{"formula": "ZnLu2S4", "sg": "No. 227", "xc": "DFT (PBEsol)", "atomic volume [Å^3/atom]": 21.8}
{"formula": "3R-WSe2", "xc": "PBE+D3(BJ)", "unit-cell edge length a [Å]": 3.282, "unit-cell parameter c [Å]": 19.12, "density [g/cm³]": 9.547, "mean NN distance [Å]": 2.534, "smallest first-neighbour distance of selenium [Å]": 2.533, "first-shell Se bond distance (max.) [Å]": 2.535, "measured": "WSe2 (2H, P63/mmc): density 9.4 g/cm³"}
{"formula": "MgCu6Zn", "sg": "P4/mmm", "xc": "r2SCAN meta-GGA", "density of states within about 0.2 eV of the Fermi energy [states/eV per atom]": 0.282}
{"formula": "TiSi3C4", "sg": "Pmm2", "xc": "vdW-DF", "calculated Eg [eV]": 0.00}
{"formula": "WMoS2Se2", "case": "sheet, +0.75% biaxial strain in its plane", "xc": "HSE06@PBE", "calculated minimum vertical band gap [eV]": 2.062}
{"formula": "ordered HgS0.25Se0.25Te0.5", "sg": "No. 156", "xc": "revPBE", "atomic volume [Å^3/atom]": 34.0}
{"formula": "L12 Fe3Pt", "sg": "No. 221", "xc": "MACE-MPA-0 (machine-learned potential)", "formation energy per atom [eV atom⁻¹]": -0.07}
{"formula": "Sr2TiRuO6", "sg": "No. 87", "xc": "TPSS", "DOS spin polarization near EF [%]": -99.84, "highest spin moment of any atom [Bohr magnetons]": 1.080}
{"formula": "spinel CdIn2S4", "case": "on the lattice of MgIn2S4", "xc": "DFT (PBE)", "reciprocal of the direction-averaged inverse hole effective mass [m_e]": 0.906, "measured": "unstrained CdIn2S4 (Fd-3m): hole mass 0.3 m_e"}
{"formula": "PtAl2", "sg": "No. 140", "xc": "DFT (PBE)", "density of states within about 0.2 eV of the Fermi energy [states/eV per atom]": 0.422}
{"formula": "SnSiO4", "sg": "Cmmm", "case": "+0.5% biaxial strain in the (001) plane", "xc": "PBE0@PBE", "calculated Eg [eV]": 4.67}
{"formula": "ordered Ge0.25Si0.75", "sg": "No. 160", "case": "at 1 GPa", "xc": "DFT (PBE)", "remark": "without LO-TO splitting", "highest-frequency Γ mode without LO–TO splitting [cm⁻¹]": 488, "measured": "Ge0.25Si0.75 (diamond-type random alloy, Fd-3m): highest zone-centre phonon 502 cm⁻¹ (film, 300 K, Raman scattering)"}
{"formula": "Ba2SrSn3O9", "sg": "No. 65", "xc": "DFT (PBE)", "remark": "doubtful: it includes the strain energy of another functional's geometry", "formation energy per atom [eV atom⁻¹]": -2.02}
{"formula": "B2 CoTi", "sg": "Pm-3m", "xc": "SevenNet-0 (machine-learned potential)", "remark": "without LO-TO splitting", "highest-frequency Γ mode without LO–TO splitting [cm⁻¹]": 147}
{"formula": "B2 MnZn", "xc": "DFT-LDA", "density of states within about 0.4 eV of the Fermi energy [states/eV per atom]": 0.715, "highest spin moment of any atom [Bohr magnetons]": 3.110, "measured": "Mn0.50Zn0.50 (alloy, β1, CsCl type, Pm-3m): ordered moment 3.4 μB (for Mn, canted, total Mn moment, neutron diffraction)"}
{"formula": "MnTe", "sg": "No. 194", "xc": "DFT (PBEsol)", "remark": "not the ground state", "formation energy per atom [eV atom⁻¹]": 0.03, "measured": "MnTe (NiAs type, P63/mmc): formation enthalpy -0.5768 eV/atom"}
{"formula": "TaAs", "sg": "P-6m2", "xc": "DFT (PBE)", "lowest optical-branch frequency at the BZ center (negative for an imaginary mode) [cm⁻¹]": 237.1}
{"formula": "PbZnTe2", "sg": "No. 115", "xc": "PBE+D3(BJ)", "remark": "doubtful: the gap is so narrow that the bands may be inverted", "electron band mass [m_e]": 0.23}
{"formula": "SnSi5C3Ge3", "sg": "No. 8", "xc": "DFT-LDA", "density of states within about 0.4 eV of the Fermi energy [states/eV per atom]": 0.226}
{"formula": "HfRuCoNi", "sg": "F-43m", "case": "on the lattice of TiRuCoNi", "xc": "r2SCAN meta-GGA", "density of states within about 0.2 eV of the Fermi energy [states/eV per atom]": 0.415, "mean magnitude of the group velocity on the Fermi surface [10⁵ m/s]": 2.681, "DOS spin polarization near EF [%]": -58.93, "highest spin moment of any atom [Bohr magnetons]": 1.966}
{"formula": "B2NP", "sg": "P-6m2", "xc": "rev-vdW-DF2", "C44 [GPa]": 8.98}
{"formula": "ordered Hf0.5Zr0.25Ti0.25N", "sg": "No. 8", "case": "+1.5% biaxial strain in the (010) plane", "xc": "DFT (PBE)", "density of states within about 0.2 eV of the Fermi energy [states/eV per atom]": 0.368, "strain energy Es [meV per atom]": 7.857, "direction-averaged in-plane stress σip (positive for tension) [GPa]": 7.253}
{"formula": "ZnSnO2", "sg": "No. 6", "case": "at 4 GPa", "xc": "r2SCAN meta-GGA", "first-shell Sn bond distance (max.) [Å]": 2.271, "volume change [%]": -7.444}
{"formula": "RbCa4AsO3", "sg": "P-6m2", "case": "on the lattice of KCa4AsO3", "xc": "r2SCAN meta-GGA", "mean NN distance [Å]": 2.379, "mean bond length between the Rb site and its 12 nearest neighbours [Å]": 3.147}
{"formula": "Sn2Ge5C", "sg": "No. 160", "xc": "DFT (PBEsol)", "atomic volume [Å^3/atom]": 22.4}
{"formula": "Hg4SnSe4Te", "sg": "No. 160", "xc": "vdW-DF-C09", "formation energy per atom [eV atom⁻¹]": -0.29}
{"formula": "In5GaN6", "sg": "No. 156", "xc": "MACE-MPA-0+D3(BJ) (machine-learned potential)", "Voigt–Reuss–Hill shear modulus [GPa]": 54.22, "Young's modulus (Voigt–Reuss–Hill average) [GPa]": 142.1, "C11 [GPa]": 199.1, "C12 [GPa]": 93.12, "C13 [GPa]": 80.64, "C33 [GPa]": 219.6}
{"formula": "W4Se5Te3", "sg": "P3m1", "xc": "rev-vdW-DF2", "formation energy per atom [eV atom⁻¹]": -0.12}
{"formula": "zinc-blende AlP", "case": "-4.5% uniaxial strain along [110], other dimensions held", "xc": "PET-OMat-S (machine-learned potential)", "strain energy Es [meV per atom]": 21.63, "σ_uniaxial (tensile > 0) [GPa]": -7.536}
{"formula": "PbAg2ZrTe4", "sg": "Cmm2", "xc": "DFT-LDA", "remark": "doubtful: it includes the strain energy of another functional's geometry", "formation energy per atom [eV atom⁻¹]": -0.25}
{"formula": "PbZrO3", "sg": "No. 38", "xc": "r2SCAN+rVV10", "remark": "doubtful: it includes the strain energy of another functional's geometry", "formation energy per atom [eV atom⁻¹]": -2.82}
{"formula": "HfTiSi2O8", "sg": "Pmmm", "case": "-3% biaxial strain in the (010) plane", "xc": "r2SCAN meta-GGA", "first-shell Ti bond distance (max.) [Å]": 2.037, "ε⊥ (normal to the (010) plane) [%]": 1.083}